compound; symmetry; functional; result; observed
Na3Li(SO4)2·6H2O; R3c; BEEF-vdW; "isotropic shear modulus 14.7 GPa; isotropic Young's modulus 37.7 GPa; isotropic Poisson's ratio 0.285; elastic constant C11 49.8 GPa; elastic constant C12 20.1 GPa; elastic constant C13 17.2 GPa"; -
Co3Al2Si3O12; Ia-3d; rev-vdW-DF2; "isotropic shear modulus 87.0 GPa; isotropic Young's modulus 224 GPa; isotropic Poisson's ratio 0.286; elastic constant C11 295 GPa; elastic constant C12 114 GPa; elastic constant C13 114 GPa"; -
W; Im-3m; AM05; "isotropic shear modulus 161 GPa; isotropic Young's modulus 416 GPa; isotropic Poisson's ratio 0.290; elastic constant C11 560 GPa; elastic constant C12 216 GPa; elastic constant C13 216 GPa"; shear modulus 157 GPa (polycrystal, 298 K, typical value, isotropic), Young's modulus 400 GPa (wire), Poisson's ratio 0.28 (bulk), C11 522.4 GPa (single crystal, 300 K), C12 198 GPa (cubic, single crystal, 293 K)
CdSb; Pbca; BLYP; "isotropic shear modulus 14.6 GPa; isotropic Young's modulus 37.4 GPa; isotropic Poisson's ratio 0.281; elastic constant C11 36.1 GPa; elastic constant C12 21.8 GPa; elastic constant C13 20.1 GPa"; -
monoclinic ZrO2; -; r2SCAN+D3; "isotropic shear modulus 93.0 GPa; isotropic Young's modulus 237 GPa; isotropic Poisson's ratio 0.274; elastic constant C11 309 GPa; elastic constant C12 174 GPa; elastic constant C13 75.7 GPa"; shear modulus 97 GPa (baddeleyite), Young's modulus 241 GPa (monoclinic), Poisson's ratio 0.3 (monoclinic, ceramic)
Mo2BC; Cmcm; r2SCAN0; "isotropic shear modulus 220 GPa; isotropic Young's modulus 551 GPa; isotropic Poisson's ratio 0.250; elastic constant C11 631 GPa; elastic constant C12 232 GPa; elastic constant C13 229 GPa"; Young's modulus 460 GPa (orthorhombic)
A15 V3Ge; Pm-3n; GGA-PBE; "isotropic shear modulus 48.1 GPa; isotropic Young's modulus 133 GPa; isotropic Poisson's ratio 0.380; elastic constant C11 246 GPa; elastic constant C12 154 GPa; elastic constant C13 154 GPa"; C11 296.6 GPa (single crystal, 300 K, ultrasonic pulse technique), C12 108.2 GPa (A15, single crystal, 298 K)
MnAl2O4 spinel; Fd-3m; revPBE; "isotropic shear modulus 74.1 GPa; isotropic Young's modulus 194 GPa; isotropic Poisson's ratio 0.311; elastic constant C11 241 GPa; elastic constant C12 136 GPa; elastic constant C13 136 GPa"; shear modulus 88.7 GPa (single crystal, Brillouin scattering), C11 271.3 GPa (single crystal, Brillouin scattering), C12 164.8 GPa (single crystal, Brillouin scattering)
hexagonal close-packed Tc; -; revTPSS; "isotropic shear modulus 150 GPa; isotropic Young's modulus 389 GPa; isotropic Poisson's ratio 0.301; elastic constant C11 533 GPa; elastic constant C12 254 GPa; elastic constant C13 193 GPa"; shear modulus 122 GPa (hcp, polycrystal, 298 K), Young's modulus 328 GPa (hcp, polycrystal, 78 K), Poisson's ratio 0.309 (hcp, polycrystal, 298 K)
rocksalt LiCl; Fm-3m; r²SCAN; "isotropic shear modulus 24.2 GPa; isotropic Young's modulus 59.3 GPa; isotropic Poisson's ratio 0.225; elastic constant C11 63.3 GPa; elastic constant C12 22.2 GPa; elastic constant C13 22.2 GPa"; shear modulus 19.26 GPa (rock salt, 295 K, Hill average of measured single-crystal constants, ultrasonic pulse), Young's modulus 47.97 GPa (NaCl structure, polycrystal, 298 K, Voigt-Reuss-Hill average of single-crystal constants, from single-crystal elastic constants), Poisson's ratio 0.245 (298 K), C11 49.27 GPa (B1, single crystal, 298 K, adiabatic), C12 22.23 GPa (NaCl type, single crystal, 299 K, adiabatic)
alpha-WB; I4_1/amd; r²SCAN; "isotropic shear modulus 221 GPa; isotropic Young's modulus 550 GPa; isotropic Poisson's ratio 0.247; elastic constant C11 598 GPa; elastic constant C12 242 GPa; elastic constant C13 240 GPa"; WB (β, orthorhombic Bf CrB-type, Cmcm): Young's modulus 608 GPa
chalcopyrite CuInSe2; I-42d; MS2; "isotropic shear modulus 22.1 GPa; isotropic Young's modulus 59.2 GPa; isotropic Poisson's ratio 0.337; elastic constant C11 77.7 GPa; elastic constant C12 51.5 GPa; elastic constant C13 51.8 GPa"; shear modulus 21.81 GPa (polycrystal, 295 K, from pulse-echo speeds of sound), Young's modulus 68.8 GPa (chalcopyrite, ultrasound), Poisson's ratio 0.35 (polycrystal, 295 K, from pulse-echo speeds of sound)
PtAs2; Pa-3; PBE+D3; "isotropic shear modulus 90.4 GPa; isotropic Young's modulus 226 GPa; isotropic Poisson's ratio 0.251; elastic constant C11 319 GPa; elastic constant C12 67.7 GPa; elastic constant C13 67.7 GPa"; -
CeB6; Pm-3m; AM05; "isotropic shear modulus 121 GPa; isotropic Young's modulus 296 GPa; isotropic Poisson's ratio 0.223; elastic constant C11 503 GPa; elastic constant C12 16.1 GPa; elastic constant C13 16.1 GPa"; C11 472 GPa (experiment of Nakamura et al. 1994), C12 16 GPa (single crystal, 200 K, ultrasonic)
rocksalt PbSe; -; rVV10; "isotropic shear modulus 27.3 GPa; isotropic Young's modulus 69.0 GPa; isotropic Poisson's ratio 0.265; elastic constant C11 121 GPa; elastic constant C12 12.7 GPa; elastic constant C13 12.7 GPa"; shear modulus 25.3 GPa (300 K, from measured sound speeds, ultrasonic pulse-echo), Young's modulus 64.3 GPa (polycrystal, PECS sintered, resonant ultrasound spectroscopy), Poisson's ratio 0.291 (isotropic average of measured elastic constants), C11 123.7 GPa (rock salt, 298 K), C12 19 GPa (300 K)
tetragonal BaMoO4; -; GGA-PBEsol; "isotropic shear modulus 25.1 GPa; isotropic Young's modulus 66.4 GPa; isotropic Poisson's ratio 0.325; elastic constant C11 97.1 GPa; elastic constant C12 56.9 GPa; elastic constant C13 45.3 GPa"; -
magnesite (MgCO3); R-3c; HSE; "isotropic shear modulus 68.5 GPa; isotropic Young's modulus 171 GPa; isotropic Poisson's ratio 0.248; elastic constant C11 260 GPa; elastic constant C12 76.4 GPa; elastic constant C13 57.0 GPa"; shear modulus 67.93 GPa (calcite type, 298 K, Hill average of single-crystal stiffnesses, ultrasonic pulse), Young's modulus 169.7 GPa (magnesite), Poisson's ratio 0.247 (magnesite), C11 259 GPa (ultrasonic), C12 75.6 GPa (magnesite, 298 K), C13 58.8 GPa (magnesite, 298 K)
ErVO4; I41/amd; r2SCAN+rVV10; "isotropic shear modulus 57.9 GPa; isotropic Young's modulus 155 GPa; isotropic Poisson's ratio 0.334; elastic constant C11 286 GPa; elastic constant C12 58.0 GPa; elastic constant C13 95.7 GPa"; C11 256.6 GPa (Brillouin scattering), C12 53 GPa (Brillouin scattering), C13 79 GPa (Brillouin scattering)
hcp Re; P6_3/mmc; HSE06+D3; "isotropic shear modulus 212 GPa; isotropic Young's modulus 547 GPa; isotropic Poisson's ratio 0.289; elastic constant C11 752 GPa; elastic constant C12 307 GPa; elastic constant C13 239 GPa"; shear modulus 174.5 GPa (296 K), Young's modulus 461 GPa (hcp, 298 K, approximate), Poisson's ratio 0.26 (polycrystal, 298 K), C11 612.5 GPa (single crystal, 298 K), C12 275.3 GPa (hexagonal, single crystal, 298 K), C13 195.9 GPa (hexagonal, single crystal, 293 K, ultrasonic)
crednerite (CuMnO2); -; BEEF-vdW; "isotropic shear modulus 38.3 GPa; isotropic Young's modulus 101 GPa; isotropic Poisson's ratio 0.323; elastic constant C11 87.8 GPa; elastic constant C12 43.5 GPa; elastic constant C13 58.8 GPa"; -
inverse spinel NiFe2O4; Imma; rev-vdW-DF2; "isotropic shear modulus 60.4 GPa; isotropic Young's modulus 163 GPa; isotropic Poisson's ratio 0.349"; "NiFe2O4 (Fd-3m): Young's modulus 180 GPa, Poisson's ratio 0.327 (polycrystal, 298 K); NiFe2O4 (trevorite, Fd-3m): shear modulus 71.3 GPa (ultrasonic)"
AlB2-type ZrB2; P6/mmm; HSE; "isotropic shear modulus 253 GPa; isotropic Young's modulus 570 GPa; isotropic Poisson's ratio 0.125; elastic constant C11 608 GPa; elastic constant C12 55.0 GPa; elastic constant C13 122 GPa"; shear modulus 231.7 GPa (single crystal, 300 K, rectangular parallelepiped resonance), Young's modulus 500 GPa (ceramic, 298 K, hot-pressed, transverse direction, some anisotropy, pulse-echo), Poisson's ratio 0.144 (298 K), C11 567.8 GPa (single crystal, 300 K), C12 56.9 GPa (single crystal, 300 K), C13 120.5 GPa (single crystal, 300 K)
chalcopyrite AgGaSe2; I-42d; PBE+D3; "isotropic shear modulus 14.5 GPa; isotropic Young's modulus 40.1 GPa; isotropic Poisson's ratio 0.380; elastic constant C11 73.2 GPa; elastic constant C12 48.3 GPa; elastic constant C13 49.0 GPa"; C11 80.1 GPa (inelastic neutron scattering), C12 51.6 GPa (inelastic neutron scattering), C13 52.6 GPa (inelastic neutron scattering)
chalcopyrite AgGaS2; I-42d; r²SCAN; "isotropic shear modulus 20.2 GPa; isotropic Young's modulus 55.2 GPa; isotropic Poisson's ratio 0.365; elastic constant C11 90.2 GPa; elastic constant C12 60.0 GPa; elastic constant C13 59.5 GPa"; shear modulus 19 GPa, Young's modulus 52 GPa, Poisson's ratio 0.37, C11 87.9 GPa (tetragonal, single crystal, 298 K), C12 56 GPa (average of published measurements), C13 59.2 GPa (chalcopyrite, Brillouin scattering)
bcc Mo; -; revPBE; "isotropic shear modulus 116 GPa; isotropic Young's modulus 303 GPa; isotropic Poisson's ratio 0.301; elastic constant C11 453 GPa; elastic constant C12 154 GPa; elastic constant C13 154 GPa"; shear modulus 125 GPa (bcc, polycrystal), Young's modulus 330 GPa (bcc), Poisson's ratio 0.31 (bcc, 298 K), C11 460 GPa (single crystal, 293 K, ultrasonic), C12 158 GPa (single crystal, 300 K)
Mn3Sn; P63/mmc; SCAN; "isotropic shear modulus 48.2 GPa; isotropic Young's modulus 107 GPa; isotropic Poisson's ratio 0.107"; -
scheelite HfGeO4; -; vdW-DF2; "isotropic shear modulus 87.5 GPa; isotropic Young's modulus 228 GPa; isotropic Poisson's ratio 0.303; elastic constant C11 368 GPa; elastic constant C12 147 GPa; elastic constant C13 116 GPa"; -
NaCl-type YbSe; -; AM05; "isotropic shear modulus 43.6 GPa; isotropic Young's modulus 104 GPa; isotropic Poisson's ratio 0.195; elastic constant C11 154 GPa; elastic constant C12 8.7 GPa; elastic constant C13 8.7 GPa"; -
γ'-MoC; P63/mmc; AM05; "isotropic shear modulus 151 GPa; isotropic Young's modulus 397 GPa; isotropic Poisson's ratio 0.317; elastic constant C11 547 GPa; elastic constant C12 174 GPa; elastic constant C13 337 GPa"; MoC (phase not stated): Poisson's ratio 0.2038 (298 K, sample density 7.60 g/cm3, not fully dense)
alpha-Li2IrO3; C2/m; HSEsol; "isotropic shear modulus 55.8 GPa; isotropic Young's modulus 143 GPa; isotropic Poisson's ratio 0.283; elastic constant C11 162 GPa; elastic constant C12 84.4 GPa; elastic constant C13 62.6 GPa"; -
PrFe4P12; Im-3; r2SCAN+D4; "isotropic shear modulus 132 GPa; isotropic Young's modulus 315 GPa; isotropic Poisson's ratio 0.190; elastic constant C11 356 GPa; elastic constant C12 75.6 GPa; elastic constant C13 75.6 GPa"; -
L12 ScAl3; -; r2SCAN0; "isotropic shear modulus 85.3 GPa; isotropic Young's modulus 198 GPa; isotropic Poisson's ratio 0.162; elastic constant C11 211 GPa; elastic constant C12 41.4 GPa; elastic constant C13 41.4 GPa"; shear modulus 68 GPa (L1_2, 298 K), Young's modulus 164.2 GPa (polycrystal, ultrasonic pulse echo), Poisson's ratio 0.22 (L1_2, 298 K)